When unstrained AlCo2Ti (Fm-3m) is measured, the ordered moment is 0.35 μB (for Co). L21 AlCo2Ti (ε = +3% along [001], all other strain components zero) was studied in LDA+SOC, where its density of states N(E) averaged over approximately EF ± 0.2 eV equals 0.842 states/eV per atom, its max. atomic spin moment ms equals 0.281 Bohr magnetons and its maximum absolute site-resolved orbital moment m_orb equals 0.004 Bohr magnetons.

Within DFT (PBEsol), L12 Ni3Si (under biaxial strain of -2% in the (110) plane) is found to have a volume of 10 Å³/atom.

Br2GeLa2 in P-3m1 (in the La2SiBr2 lattice) was studied in PET-OMAD-S+D3(BJ) (machine-learned potential), where its elastic stiffness coefficient c11 equals 52.03 GPa, its elastic stiffness coefficient c12 equals 29.72 GPa, its elastic stiffness coefficient c13 equals 30.35 GPa, its elastic stiffness coefficient c33 equals 22.83 GPa and its elastic stiffness coefficient c44 equals 22.16 GPa.

Within r2SCAN+rVV10, C4H6I2N2Zn in Cmcm (at p = 8 GPa) is found to have a calculated direct band gap of 3.259 eV.

Within TASK, Cs4Cu2PSb in Amm2 is found to have a calculated band-gap energy of 1.7 eV.

Pb4GeSi7 in P3m1 (at 2 GPa) was studied in DFT-LDA (remark: doubtful: the cell's symmetry or starting geometry may have kept it from a lower structure), where its density of states N(E) averaged over approximately EF ± 0.4 eV equals 0.429 states/eV per atom.

Hg2MgTe6Zn3 in P3m1 was studied in DFT-LDA (remark: doubtful: it includes the strain energy of another functional's geometry), where its formation energy per atom equals -0.3 eV/atom.

Within PET-MAD-S 1.6 (machine-learned potential), La6PAs5 in C2/m is found to have a lowest zone-center optical phonon frequency (negative if imaginary) of 90.86 cm^-1.